First-principles data

According to RS-DDH, MgZnSe2 in R3m (-1.2% biaxial strain in the (0001) plane) has a computed direct gap E_g,dir of 2.933 eV.
According to HSE06+D3(BJ), orthorhombic B3 Ga1 N2 P2 in #44 has a computed direct gap E_g,dir of 1.917 eV.
According to optB86b-vdW, chalcopyrite MgSiP2 in #122 (-0.75% uniaxial strain along [001]) has a computed direct gap E_g,dir of 1.290 eV. When unstrained MgSiP2 (chalcopyrite, I-42d) is measured, the band gap is 2.34 eV (UV-vis-NIR transmittance).
According to PBE0, half-Heusler ZrPdGe in #216 has a computed direct gap E_g,dir of 2.352 eV.
At the HSE06 hybrid DFT level, hexagonal ordered Mg0.5Zn0.5O in #187 (+2.4% uniaxial strain along [1-100], other dimensions held) shows a computed direct gap E_g,dir of 3.671 eV. In the lab, Mg0.5Zn0.5O (alloy, P63mc) shows a band gap of 4.5 eV (film).
According to HSE06 hybrid DFT, rhombohedral BN (-1% uniaxial strain along [11-20]) has a computed direct gap E_g,dir of 6.120 eV. Measurements on BN (hexagonal (layered), P63/mmc) find a smallest direct gap of 6.42 eV (film, 300 K, photocurrent excitation spectroscopy).
According to DD-RSH-CAM, tetragonal H4 Li2 Mg1 in #139 has a computed direct gap E_g,dir of 6.496 eV.
According to GLLB-SC, rhombohedral ordered LiMg0.5Hg0.5F3 in #146 (+3% uniaxial strain along [0001]) has a computed direct gap E_g,dir of 5.922 eV.